When C7H6N2S8 in C2 is calculated with r2SCAN+D3(BJ), the volume is 14.1 Å³ per atom.
We ran PBEsol on orthorhombic V2MoO8 in No. 35 ((010) in-plane biaxial strain of +1%) and found that its volume is 13.0 Å³ per atom. Measurements on unstrained V2MoO8 (Cmm2) find a volume of 13.18 Å³/atom (diffraction).
We ran r2SCAN+D3(BJ) on triclinic C16H8N2 in No. 2 (at p = 3 GPa) and found that its volume is 8.8 Å³ per atom. Experimentally, C16H8N2 (P-1) at ambient pressure has a volume of 10.40 Å³/atom (293 K, diffraction).
We ran PBEsol on tetragonal Co3AuN in No. 115 (remark: not the ground state) and found that its volume is 10.7 Å³ per atom.
We ran PET-OMAD-S (machine-learned potential) on rhombohedral Al7P2AsSb4 in No. 160 and found that its volume is 25.5 Å³ per atom.
When RuPd3 in Pm-3m is calculated with OFR2, the volume is 14.3 Å³ per atom.
When rhombohedral Cd5Zn2Te7 in No. 160 is calculated with PBEsol, the volume is 32.5 Å³ per atom.
We ran PBEsol on In2Ga2Te3S in Fmm2 and found that its volume is 27.0 Å³ per atom.
When cubic HgO in No. 221 is calculated with PET-OMat-S (machine-learned potential), the volume is 13.9 Å³ per atom. In the lab, HgO (Imm2) shows a volume of 16.13 Å³/atom (diffraction).
We ran r2SCAN on La2Pd4Pt2Si in C2/m and found that its volume is 18.8 Å³ per atom.
We ran MACE-MPA-0+D3(BJ) (machine-learned potential) on CuC2N3 in Cmcm (remark: doubtful: it relaxed to a cell whose proportions differ from the given one's by over 8%) and found that its volume is 12.8 Å³ per atom.
When rhombohedral V2TiZr2N5 in No. 160 is calculated with r2SCAN, the volume is 10.2 Å³ per atom.
When tetragonal Hg4ZnSeTe4 in No. 119 ((001) in-plane biaxial strain of +2%) is calculated with r2SCAN, the volume is 33.3 Å³ per atom.
When monoclinic Na4GaI5 in No. 12 is calculated with HSE06, the volume is 34.7 Å³ per atom.
When TiCo2Si6 in P-3m1 (-1% biaxial strain in the (11-20) plane) is calculated with PET-OMat-S (machine-learned potential), the volume is 14.0 Å³ per atom.
We ran r2SCAN on monoclinic MgBe3Ge4P8 in No. 5 and found that its volume is 18.6 Å³ per atom.
When rhombohedral HgZn3S2Se2 in No. 160 ((0001) in-plane biaxial strain of +2%) is calculated with r2SCAN, the volume is 23.2 Å³ per atom.
When orthorhombic Ga3PAs2 in No. 71 is calculated with LDA, the volume is 17.6 Å³ per atom.
We ran r2SCAN on monoclinic NiAu6In2 in No. 12 and found that its volume is 17.5 Å³ per atom.
We ran HSE06 on tetragonal ScAuSn5 in No. 123 and found that its volume is 25.1 Å³ per atom.
When monoclinic Pt2CuAgGa4 in No. 6 is calculated with MACE-MPA-0 (machine-learned potential), the volume is 16.7 Å³ per atom.
When trigonal SrIrRhO6 in No. 162 is calculated with SevenNet-l3i5 (machine-learned potential), the volume is 14.2 Å³ per atom.
When hexagonal MnSiN2 in No. 194 is calculated with PBEsol (remark: not the ground state), the volume is 9.7 Å³ per atom. In the lab, MnSiN2 (Pna21) shows a volume of 10.83 Å³/atom (diffraction).
When rhombohedral Y2CoCrO6 in No. 148 is calculated with BEEF-vdW, the volume is 10.9 Å³ per atom.
We ran PET-OMat-S (machine-learned potential) on MoP in P63/mmc and found that its volume is 14.5 Å³ per atom. In experiments on MoP (P-6m2), the volume is 14.35 Å³/atom (diffraction).
We ran PET-OMat-S (machine-learned potential) on trigonal BaLaPd2As2 in No. 164 and found that its volume is 24.8 Å³ per atom.
We ran r2SCAN on tetragonal CdSnZn2Te4 in No. 82 ((001) in-plane biaxial strain of +0.75%) and found that its volume is 34.2 Å³ per atom.
We ran PBEsol on tetragonal Cu3SiTe4 in No. 121 and found that its volume is 25.1 Å³ per atom.
When hexagonal Ti4GaC2S in No. 187 is calculated with MACE-MPA-0 (machine-learned potential), the volume is 13.1 Å³ per atom.
We ran LDA on orthorhombic PbSiC2 in No. 25 and found that its volume is 14.8 Å³ per atom.
When monoclinic Hg2Ge2PAs3 in No. 5 ((001) in-plane biaxial strain of +0.5%) is calculated with PET-OMat-S (machine-learned potential), the volume is 25.9 Å³ per atom.
We ran r2SCAN on tetragonal Be2GeSiAs4 in No. 82 and found that its volume is 19.4 Å³ per atom.